Calculated properties

TiZrMgBaO6 [F-43m] by PBE+U → mean electron mass 0.34 electron masses
Sn2Cd2Se3Te [P4/mmm], on the lattice of Sn2Ge2Se3Te by r²SCAN → density of states within about 0.2 eV of the Fermi level 0.162 states/eV per atom
FeNi [P4/mmm], on the lattice of FePd by PBEsol → mean distance to the nearest neighbour 2.643 Å, mean distance from the Ni site to its 12 nearest neighbours 2.650 Å
HfTi3N4 [R-3m], +1% uniaxial strain along [0001] by r²SCAN → mean transverse strain -0.265 %
Ga2AsP [Cm] by HSE06@PBE → theoretical smallest direct gap 1.757 eV [measured: GaP0.5As0.5 (alloy, F-43m): smallest direct gap = 2.04 eV (polycrystal, 1e+17 carriers per cm³, 300 K, electroreflectance)]
ZrSi5C3Ge3 [P3m1] by PBEsol → volume 14.6 Å³ per atom
VZrC2 [P4/mmm], on the lattice of HfZrC2 by PBE → mean distance to the nearest neighbour 2.339 Å, mean distance from the V site to its 6 nearest neighbours 2.339 Å
AlGaSc2O6 [Cm] by PBEsol → mean electron mass 0.53 electron masses
gold [Fm-3m] by EAM (force field) → volume 17.0 Å³ per atom [measured: volume = 16.96 Å³/atom (diffraction)]
InAlP2 [P-4m2] by PBE → theoretical band gap 1.63 eV [measured: Al0.5In0.5P (alloy, F-43m): smallest direct gap = 2.69 eV (film, 5 K)]
TiMoSr2O6 [P4/mmm] by PBE → density of states within about 0.2 eV of the Fermi level 0.239 states/eV per atom
wurtzite MgTe [P63mc], +3% biaxial strain in the (10-10) plane, other dimensions held by PBE → theoretical smallest direct gap 2.025 eV [measured: unstrained MgTe (β, wurtzite, P63mc): band gap = 3.49 eV (direct)]
TlTaO3 [Pbcm] by SevenNet-l3i5 (machine-learned potential) (remark: without LO-TO splitting) → top optical phonon 914 cm⁻¹
AlNiMn6C2 [P4/mmm] by r²SCAN (remark: doubtful) → energy of formation -0.16 eV per atom
Al3YO6 [C2/m] by PBE → lattice constant a 10.78 Å, lattice constant b 3.286 Å, lattice constant c 6.934 Å, density 3.781 g/cm³, mean distance to the nearest neighbour 1.845 Å, β of the conventional cell 108.1 °
Zr6CN3 [R3] by PBE → energy of formation -1.26 eV per atom
ZrSeTe [P-6m2] by rev-vdW-DF2 → volume 27.8 Å³ per atom
MoWSSe3 [P3m1], +3% biaxial strain parallel to (0001) by PET-OMat-S+D3(BJ) (machine-learned potential) → volume 20.1 Å³ per atom
Ba2HgGa2O6 [R-3m] by SevenNet-0 (machine-learned potential) → volume 17.9 Å³ per atom
Mn4Cu4PAs3 [Amm2] by AM05 (remark: not the ground state) → theoretical band gap 0.00 eV
BeCl2 [P-3m1] by PBEsol+D3(BJ) → energy relative to the Ibam structure 12.29 meV/atom
Sr3PCl3 [Pm-3m] by PBEsol → theoretical band gap 1.47 eV
TaC2 [P6/mmm], lattice fixed to that of TaB2 by LDA → density of states within about 0.2 eV of the Fermi level 0.466 states/eV per atom, mean Fermi velocity 8.040 10⁵ m/s
Ti3NbGe4Si4 [C2] by PBE (remark: doubtful: it includes the strain energy of another functional's geometry) → energy of formation -0.47 eV per atom
Sn2Ge3Si3 [P3m1], at 4 GPa by LDA → lowest optical phonon at the zone centre (negative if imaginary) 38.00 cm⁻¹
Zn5Se2Te3 [C2/m] by PET-OMAD-S (machine-learned potential) (remark: without LO-TO splitting) → top optical phonon 162 cm⁻¹
zirconium dioxide [P42/nmc], uniaxial [001] strain of +3% by rigid-ion Morse (force field) (remark: doubtful: this method may have relaxed the cell to another structure than the given one; without LO-TO splitting) → top optical phonon 719 cm⁻¹ [measured: unstrained ZrO2 (tetragonal, P42/nmc): highest zone-centre phonon = 648 cm⁻¹ (powder, Raman spectroscopy)]
Sn3ZrO8 [P2] by HSEsol → theoretical smallest direct gap 3.761 eV
AgAsNF [R3m] by SevenNet-0+D3(BJ) (machine-learned potential) (remark: without LO-TO splitting) → top optical phonon 477 cm⁻¹
MnCaSSe [Cm], uniaxial [100] strain of +0.8% by AM05 → net moment 0.00 μB per atom
titanium disulfide, 2D slab by r²SCAN (remark: without LO-TO splitting) → top optical phonon 394 cm⁻¹
Zn2NaKF6 [Fm-3m] by PBE → lattice constant a 8.177 Å, density 3.728 g/cm³, mean distance to the nearest neighbour 2.214 Å, shortest distance from K to its first shell of neighbours 2.891 Å, longest distance from K to its first shell of neighbours 2.891 Å